tetragonal ordered ZrTiGe$_{0.5}$Si$_{0.5}$ [P4mm] ((001) in-plane biaxial strain of +2%) was studied in HISS (remark: without LO-TO splitting), where its highest phonon wavenumber at q = 0 (without LO–TO splitting) equals 351 1/cm.
Within HSE06 hybrid DFT, monoclinic gallium orthoniobate [C2/m] ((010) in-plane biaxial strain of +3%) (remark: without LO-TO splitting) is found to have a highest phonon wavenumber at q = 0 (without LO–TO splitting) of 895 1/cm.
Within r2SCAN meta-GGA, rhombohedral ordered Mg$_{0.4}$Cd$_{0.6}$S$_{0.4}$Se$_{0.6}$ [R3m] (remark: without LO-TO splitting) is found to have a highest phonon wavenumber at q = 0 (without LO–TO splitting) of 362 1/cm.
rhombohedral Ag$_2$AuCo [R3m] (keeping the PtAuAg$_2$ lattice) was studied in EAM (force field) (remark: without LO-TO splitting), where its highest phonon wavenumber at q = 0 (without LO–TO splitting) equals 200 1/cm.
TiTaO4 [I41md] was studied in r2SCAN meta-GGA (remark: without LO-TO splitting), where its highest phonon wavenumber at q = 0 (without LO–TO splitting) equals 820 1/cm.
tetragonal GaZn$_2$AgSe$_4$ [I$\bar{4}$2m] (uniaxial [110] strain of -2.4%) was studied in Hartree-Fock (remark: without LO-TO splitting), where its highest phonon wavenumber at q = 0 (without LO–TO splitting) equals 256 1/cm.
Within HSE12s, tetragonal ZnAg$_2$ [I4/mmm] ((100) in-plane biaxial strain of +2.4%) (remark: without LO-TO splitting) is found to have a highest phonon wavenumber at q = 0 (without LO–TO splitting) of 151 1/cm.
tetragonal ErNaO$_2$ [I4$_1$/amd] was studied in SevenNet-l3i5 (machine-learned potential) (remark: without LO-TO splitting), where its highest phonon wavenumber at q = 0 (without LO–TO splitting) equals 413 1/cm.
Within MACE-MPA-0 (machine-learned potential), monoclinic ordered Pd$_2$In$_{0.5}$Ga$_{0.5}$Al$_2$ [C2/m] (remark: without LO-TO splitting) is found to have a highest phonon wavenumber at q = 0 (without LO–TO splitting) of 305 1/cm.
Within r2SCAN meta-GGA, Cs2HgClBr3 [Immm] (remark: without LO-TO splitting) is found to have a highest phonon wavenumber at q = 0 (without LO–TO splitting) of 178 1/cm.
Within PET-OMat-S (machine-learned potential), cubic YBa$_2$AsO$_6$ [Fm$\bar{3}$m] (remark: without LO-TO splitting) is found to have a highest phonon wavenumber at q = 0 (without LO–TO splitting) of 693 1/cm.
Within DFT (PBEsol), Ta3PtB4 [Pmmm] (remark: without LO-TO splitting) is found to have a highest phonon wavenumber at q = 0 (without LO–TO splitting) of 743 1/cm.
Within PET-OMAD-S (machine-learned potential), rhombohedral barium metatitanate [R3m] (pressure: 8 GPa) (remark: without LO-TO splitting) is found to have a highest phonon wavenumber at q = 0 (without LO–TO splitting) of 491 1/cm. Experimentally, BaTiO3 (R3m) at ambient pressure has a highest zone-centre phonon of 522 cm⁻¹ (single crystal, Raman scattering).
Within r2SCAN meta-GGA, tetragonal AlRh$_2$La$_2$Si [P4mm] (keeping the La$_2$Co$_2$AlSi lattice) (remark: without LO-TO splitting) is found to have a highest phonon wavenumber at q = 0 (without LO–TO splitting) of 367 1/cm.
Within rev-vdW-DF2, tetragonal Co$_2$CaGe$_2$ [I4/mmm] (remark: without LO-TO splitting) is found to have a highest phonon wavenumber at q = 0 (without LO–TO splitting) of 301 1/cm.
CuTa2Sb3 [P-4m2] was studied in DFT-LDA (remark: without LO-TO splitting), where its highest phonon wavenumber at q = 0 (without LO–TO splitting) equals 206 1/cm.